WMoO6 (Cmm2), +3% uniaxial strain parallel to [001]
functional: PBEsol
calculated smallest direct gap: 0.667 eV

TlPbI3 (Pm-3m), pressurized to 4 GPa
functional: GW (G0W0 from PBE)
calculated smallest direct gap: 1.365 eV
measured: TlPbI3 (Cmcm) at ambient pressure: band gap 2.25 eV (single crystal)

LaY4N5 (R-3m)
functional: HSE06
calculated smallest direct gap: 1.304 eV

monoclinic Na2CO3, +3% biaxial strain parallel to (010), zero out-of-plane strain
functional: HSE06@PBE
calculated smallest direct gap: 5.392 eV

Mg6SiSnGe (Imm2), biaxial ε∥ = +0.8%, (010) plane
functional: SCAN
calculated smallest direct gap: 0.400 eV

elpasolite Cs2LiYCl6 (Fm-3m), pressurized to 3 GPa
functional: HSE06+D3(BJ)
calculated smallest direct gap: 6.294 eV
measured: Cs2LiYCl6 (Fm-3m) at ambient pressure: band gap 7.5 eV (estimate from optical spectroscopy)

Ba2ScTaO6 (Pmm2), -3% biaxial strain parallel to (010), zero out-of-plane strain
functional: B3LYP
calculated smallest direct gap: 2.776 eV
measured: unstrained Ba2ScTaO6 (Fm-3m): band gap 4.66 eV (powder, diffuse reflectance)

ZnSnBr6, 2D slab, +4% in-plane biaxial strain
functional: HSE06
calculated smallest direct gap: 3.172 eV

PtSe2, 2D slab
functional: HSE06
calculated smallest direct gap: 2.272 eV

InSbNi2O6 (R3), -3% biaxial strain parallel to (0001), zero out-of-plane strain
functional: PBEsol
calculated smallest direct gap: 0.328 eV

TiSi2O6 (C2), biaxial ε∥ = +1.5%, (001) plane
functional: HSEsol
calculated smallest direct gap: 5.900 eV

PbSn4Se5 (I4/mmm), +1.6% biaxial strain parallel to (001), zero out-of-plane strain
functional: LAK
calculated smallest direct gap: 0.515 eV

AlBN2 (P-3m1)
functional: PBEsol+D3
calculated smallest direct gap: 2.136 eV

CdHgBe2Se4 (P3m1)
functional: HSE06+D3(BJ)
calculated smallest direct gap: 1.498 eV

Ga4PAsSb2 (Cm), biaxial ε∥ = -3%, (001) plane
functional: PBE0
calculated smallest direct gap: 1.386 eV

KYS2 (R-3m), +1.5% uniaxial strain parallel to [11-20]
functional: LAK
calculated smallest direct gap: 3.636 eV